Simulation summary

Within r²SCAN, the neutral silicon vacancy (site 2 of 2) in trigonal Pd₂Si (space group P31m) (27-atom cell, Si-rich) (remark: doubtful: it includes the strain energy of another functional's geometry) is found to have a defect formation enthalpy ΔH_f of 2.46 eV.
The neutral tin vacancy in orthorhombic Ag₆AlSn (space group Pmm2) (32-atom cell) was studied in GGA-PBE, where its D(E) averaged from about 0.4 eV below to about 0.4 eV above E_F equals 0.323 states/eV per atom.
Within GGA-PBEsol, Cu substituting for Zn (site 3 of 3) in CdZnTe2 (space group P3m1) (1 in 9) (remark: doubtful) is found to have a net spin magnetization integrated over the cell of 0.318 Bohr magnetons and a largest atomic spin magnetic moment of 0.068 Bohr magnetons.
A sheet of 1T-TiSe2 (space group P-3m1) (1 layer) was studied in DFT-LDA, where its work function equals 5.53 eV.
Within GLLB-SC, a sheet of δ-GaSe (space group P63mc) (3 layers) is found to have a direction-averaged hole mass m_h (harmonic mean) of 3.634 mₑ.
Within PET-OMat-S (machine-learned potential), the orthorhombic ordered Zr₀.₅Ti₀.₅Si (010) surface (space group Pmc2₁) (15.4 Å film) is found to have a surface energy of 2.14 J/m2.
tetragonal CoCuAl₂ (space group P4/mmm) was studied in GGA-PBEsol, where its D(E) averaged from about 0.4 eV below to about 0.4 eV above E_F equals 0.432 states/eV per atom, its spin polarisation near the Fermi level equals -0.57 % and its largest atomic spin magnetic moment equals 0.380 Bohr magnetons.
Within GGA-PBE, the trigonal CaMg₂Bi₂ (112̄0) surface (space group P3̄m1) (4.8 Å film) is found to have a surface energy of 0.45 J/m2.
Within SevenNet-0 (machine-learned potential), a neutral Zr vacancy in HfZrO4 (space group I41/a) (24-atom cell, from the pure elements) is found to have a defect formation enthalpy ΔH_f of 15.16 eV.
tetragonal Si₃CGe₂ (space group I4̄m2) was studied in DFT-LDA (remark: doubtful), where its D(E) averaged from about 0.4 eV below to about 0.4 eV above E_F equals 0.131 states/eV per atom.
Within MS2, the alpha-SnS (110) surface (space group Pnma) (3.8 Å film) is found to have a calculated minimum direct band gap of 1.169 eV. As measured, bulk SnS (alpha-SnS, orthorhombic Pnma) has a smallest direct gap of 1.3 eV (single crystal, 300 K, spectroscopic ellipsometry).
CaAgAs (space group P63/mmc) was studied in r²SCAN, where its lattice constant a equals 4.460 Å, its lattice constant c equals 7.796 Å, its density equals 5.511 g/cm^3, its mean distance to the closest neighbouring atom equals 2.793 Å and its shortest nearest-neighbor distance equals 2.575 Å.
Within PBE+D3(BJ), a 2D form of monoclinic TiSn₂S₄Se₂ (space group Cm) (1 layer) (remark: doubtful) is found to have an IP of 6.01 eV.
N substituting for C (site 1 of 2) in Si3C2Ge (space group P21) (1 in 8) was studied in GGA-PBE, where its D(E) averaged from about 0.4 eV below to about 0.4 eV above E_F equals 0.204 states/eV per atom.
the tetragonal LuCoMnSi₂ (100) surface (space group I4̄m2) (7.7 Å film) was studied in r2SCAN+rVV10, where its D(E) averaged from about 0.2 eV below to about 0.2 eV above E_F equals 0.528 states/eV per atom, its spin polarisation near the Fermi level equals -11.96 % and its largest atomic spin magnetic moment equals 3.430 Bohr magnetons.
A neutral magnesium-on-zinc antisite in rhombohedral ordered Mg₀.₇₅Zn₀.₂₅Se (space group R3̄m) (32-atom cell, from the pure elements) was studied in GGA-PBE (remark: doubtful: it includes the strain energy of another functional's geometry), where its defect formation enthalpy ΔH_f equals -1.69 eV.
Ga3Sc2AlPN5 (space group P3) was studied in GGA-PBEsol, where its electron effective mass equals 0.44 mₑ.
Tin incorporated on the arsenic sublattice in tetragonal ZrCuSiAs (space group P4/nmm) (1 in 8) was studied in r²SCAN, where its ΔE_sub equals 1.70 eV.
Within DFT-LDA, a 2D form of monoclinic ordered WS₁.₅Se₀.₅ (space group Cm) (1 layer) is found to have an IP of 5.76 eV.
the orthorhombic W₂MoGe₂Si₄ (010) surface (space group Imm2) (19.6 Å film) was studied in WC, where its calculated bandgap energy equals 0.00 eV.
The neutral zinc vacancy in orthorhombic ordered Cd₀.₇₅Zn₀.₂₅Te (space group Amm2) (32-atom cell) was studied in r²SCAN, where its avg. 1NN radial relaxation around the defect (+ outward, − inward) equals -0.077 Å and its largest host-atom relaxation distance equals 0.143 Å.
the orthorhombic ordered Mg₀.₆Zn₀.₄O (010) surface (space group Immm) (8.6 Å film) was studied in PBE+D3(BJ), where its calculated minimum direct band gap equals 2.371 eV.
The (100) surface of TiVO4 (space group Cmmm) (6.4 Å film) was studied in GGA-PBEsol (remark: doubtful), where its D(E) averaged from about 0.2 eV below to about 0.2 eV above E_F equals 0.225 states/eV per atom and its spin polarisation near the Fermi level equals 93.93 %.
The neutral molybdenum vacancy (next to 3 S and 3 Se) in trigonal WMo₃S₄Se₄ (space group P3m1) (36-atom cell, from the pure elements) was studied in optB88-vdW (remark: doubtful: it includes the strain energy of another functional's geometry), where its defect formation enthalpy ΔH_f equals 5.30 eV.
Within MACE-MPA-0 (machine-learned potential), the rock salt AgCl (001) surface (space group Fm3̄m) (8.4 Å film) is found to have a surface energy of 0.15 J/m2.
Within WC, Cu substituting for Pd in PdSe2 (space group Pa-3) (1 in 8) is found to have a D(E) averaged from about 0.4 eV below to about 0.4 eV above E_F of 0.546 states/eV per atom.
Within r²SCAN, the 4H-ZnSe (101̄0) surface (space group P6₃mc) (10.3 Å film) is found to have an IP of 5.81 eV. As measured, ZnSe (phase not stated) has an ionisation energy of 6.82 eV (photothreshold).
SrHfCd4Sb4 (space group P2/m) was studied in LAK, where its D(E) averaged from about 0.4 eV below to about 0.4 eV above E_F equals 0.309 states/eV per atom.
The neutral calcium vacancy in tetragonal CaCo₂P₂ (space group I4/mmm) (25-atom cell, from the pure elements) was studied in SevenNet-l3i5 (machine-learned potential), where its defect formation enthalpy ΔH_f equals 2.71 eV.
Within GGA-PBEsol, zinc incorporated on the silicon sublattice in B20 MnSi (12.5% Zn) is found to have a lattice constant a of 4.501 Å, an average bond length at the dopant site (13 nearest neighbors) of 2.596 Å and a relative change in volume per atom of 1.966 %.
rhombohedral AgLi₅AlSn (space group R3m) was studied in PBE+D3(BJ), where its D(E) averaged from about 0.4 eV below to about 0.4 eV above E_F equals 0.317 states/eV per atom.
The (110) surface of WGeSi (space group I4mm) (18.4 Å film) was studied in GGA-PBE, where its work function equals 4.31 eV.